First-principles data

Y3RuSn3Ge2 [P-62m] | PBEsol | volume 22 Å³ per atom
L10 FeNi [P4/mmm], at p = 8 GPa | EAM (force field) | volume 10 Å³ per atom; vs experiment: FeNi (P4/mmm) at ambient pressure: volume = 11.49 Å³/atom (diffraction)
C54 titanium digermanide [Fddd], (010) biaxial strain, ε = +1% | LDA | calculated band gap 0.0 eV; vs experiment: unstrained TiGe2 (Fddd): band gap = 0 eV (metallic, no gap)
BaPbCo2O6 [P-6m2], FM ordering | PBEsol | magnetic moment 0.2 μB per atom
lead tetrafluoride [C2/c] | rev-vdW-DF2 (remark: doubtful: two programs disagree under rev-vdW-DF2) | volume 13 Å³ per atom; vs experiment: PbF4 (I4/mmm): volume = 14.48 Å³/atom (diffraction)
Rh5Co7 [P3m1] | TM | density of states within about 0.4 eV of the Fermi level 1.086 states/eV per atom | spin polarisation near the Fermi level -21.11 % | largest spin moment on one atom 1.959 μB
IrAgNi2Al4 [I4mm] | HSE06 | calculated band gap 0.0 eV
Ag12Ga3Sn [P4/mmm] | PET-OMat-S (machine-learned potential) | elastic constant C44 29.94 GPa | Poisson's ratio (Hill average) 0.408 | longitudinal speed of sound in a polycrystal 3.240 km/s | transverse speed of sound in a polycrystal 1.278 km/s | elastic Debye temperature 164.4 K